crystal, space group, system, theory, remark, result, experiment
ZnSnSb2, I-42d, +0.75% biaxial strain in the (110) plane, DFT-PBEsol, -, "energy relative to the unstrained cell 0.937 meV/atom; mean in-plane stress, positive in tension 0.674 GPa", -
GaAl5Sb6, C222, -, M08-HX, -, calculated band gap 3.38 eV, -
Ag6In, C2/m, -, DFT-r2SCAN, -, density 10.10 g/cm³; mean distance to the nearest neighbour 2.895 Å; lattice constant a 9.221 Å; lattice constant b 4.173 Å; lattice constant c 6.584 Å; β of the conventional cell 98.49 °, -
RhIr2Al3, P4/mmm, -, rSCAN, -, density of states within about 0.2 eV of the Fermi level 0.212 states/eV per atom, -
V3Ta2WC6, "P4mm, tetragonal", -, DFT-PBEsol, -, calculated band gap 0.00 eV, -
Li2PtIn, "F-43m, cubic", -, BEEF-vdW, -, formation energy -0.55 eV/atom, -
MoPt2-type VNi2, -, "biaxial ε_∥ = -0.8%, (001) plane", PET-OMAD-S (machine-learned potential), -, volume 10.9 Å³/atom, unstrained VNi2 (Immm): volume = 11.57 Å³/atom (diffraction)
MgZn2S2Se, "I-4m2, tetragonal", strained +2.25% in shear between [110] and [001], PBE0, -, calculated band gap 3.74 eV, -
LaLu3N2Se2F2, Cm, "+1% biaxial strain in the (010) plane, other dimensions held", DFT-HSE06, -, calculated band gap 2.41 eV, -
C49-TiSi2, -, -, SevenNet-0 (machine-learned potential), -, volume 14.4 Å³/atom, TiSi2 (Fddd): volume = 14.14 Å³/atom (diffraction)
KBe2BO3F2, "R32, rhombohedral", "biaxial ε_∥ = -2.25%, (10-10) plane", DFT-PBEsol, -, "energy relative to the unstrained cell 4.917 meV/atom; mean in-plane stress, positive in tension -3.014 GPa", -
Hf4GaPbAs6, I-42m, -, PET-OMat-S (machine-learned potential), without LO-TO splitting, highest zone-center phonon frequency 245 cm-1, -
Au2ZnSiS4, "Pmn21, orthorhombic", "biaxial ε_∥ = -3.6%, (001) plane", PET-OMAD-S+D3(BJ) (machine-learned potential), doubtful: it relaxed to a cell whose proportions differ from the given one's by over 8%; without LO-TO splitting, highest zone-center phonon frequency 549 cm-1, -
CoGe2, Cmce, +0.75% biaxial strain in the (001) plane, PET-OMat-S (machine-learned potential), -, "energy relative to the unstrained cell 1.112 meV/atom; mean in-plane stress, positive in tension 1.597 GPa", -
NiAs-type TiS, -, "biaxial ε_∥ = -2.4%, (10-10) plane", DFT (LDA), -, "mean Fermi velocity 2.961 10⁵ m/s; energy relative to the unstrained cell 15.95 meV/atom; mean in-plane stress, positive in tension -7.793 GPa", -
VOsPt2, P4/mmm, -, DFT-PBEsol, -, net magnetic moment 0.07 μB/atom, -
Sc3Al2GaN6, "P3m1, trigonal", -, DFT-PBEsol, -, elastic Debye temperature 574.8 K, -
ordered CuGa0.5Al0.5S1.5Se0.5, "P1, triclinic", -, DFT-HSE06, -, mean electron effective mass 0.21 m_e, -
Cu2Ag5, "C2/m, monoclinic", -, PET-OMat-S (machine-learned potential), -, lowest optical phonon at the zone centre (negative if imaginary) 65.25 cm⁻¹, -
TiWC, "I41md, tetragonal", -, r²SCAN+SOC, -, volume 12.5 Å³/atom, -
In3AlP2Sb2, P3m1, on the lattice of Ga3AlP2Sb2, DFT-PBEsol, -, density of states within about 0.2 eV of the Fermi level 0.124 states/eV per atom, -
ZrZn2Ga, "P4/mmm, tetragonal", -, optB86b-vdW, -, formation energy -0.45 eV/atom, -
BeO, "P42/mnm, tetragonal", uniaxial strain ∥ [110]: -1%, MN15, -, volume 7.1 Å³/atom, unstrained BeO (P42/mnm): volume = 6.97 Å³/atom (diffraction)
Pt2CuB, "Imma, orthorhombic", -, DFT-r2SCAN, -, density of states within about 0.4 eV of the Fermi level 0.334 states/eV per atom, -